DFT results

BiSb$_{3}$Te$_{6}$ (Pm), 2D slab, 2 layers thick / DFT-HSE06 / theoretical electronic band gap: 0.65 eV; vs experiment: bulk BiSb3Te6 (alloy, R-3m): band gap = 0.17 eV (FTIR absorption edge)
GeSi$_{2}$N$_{4}$ (Cc), Si$_{\mathrm{i}}^{0}$, 28-atom simulation cell / HSE06@PBE / theoretical width of the largest electronic gap close to E$_{F}$: 2.513 eV / theoretical gap between the highest occupied and lowest unoccupied levels: 2.513 eV